{"formula": "hexagonal V2SiC", "sg": "#194", "xc": "r²SCAN+DMFT at 600 K with a fixed double counting, paramagnetic", "energy gap from paramagnetic DMFT [eV]": 0.0, "m*/m_band (DMFT)": 1.20, "largest equal-time local moment ⟨m_z²⟩^(1/2) from dynamical mean-field theory (DMFT) [Bohr magnetons]": 1.74, "maximum persistent local magnetic moment along one axis in the paramagnetic state (DMFT) [Bohr magnetons]": 0.10}
{"formula": "monoclinic Mg2MnTa2O8", "sg": "#15", "case": "transition: Néel", "xc": "HSE06 fit to orders", "mean-field Néel temperature T_N from HSE06 energy mapping [K]": 25, "HSE06 Weiss constant from a fit to ordered spin states [K]": -30, "magnon bandwidth from HSE06 energy mapping [meV]": 2, "magnon velocity from HSE06 energy mapping [km/s]": 0.9}
{"formula": "monoclinic Sr2SiS4", "sg": "#11", "measured": "band gap = 4.35 eV (monoclinic P21/m, powder, diffuse reflectance)", "xc": "an optimally tuned hybrid with spin-orbit coupling", "theoretical energy gap [eV]": 4.9}
{"formula": "nickelskutterudite (NiAs3)", "sg": "Im-3", "xc": "PBEsol+DMFT at 600 K with a fixed double counting, paramagnetic", "energy gap from paramagnetic DMFT [eV]": 0.0, "m*/m_band (DMFT)": 1.14, "DMFT electronic specific heat coefficient per formula unit [mJ/(mol K²)]": 6.8, "largest equal-time local moment ⟨m_z²⟩^(1/2) from dynamical mean-field theory (DMFT) [Bohr magnetons]": 1.03, "maximum persistent local magnetic moment along one axis in the paramagnetic state (DMFT) [Bohr magnetons]": 0.10}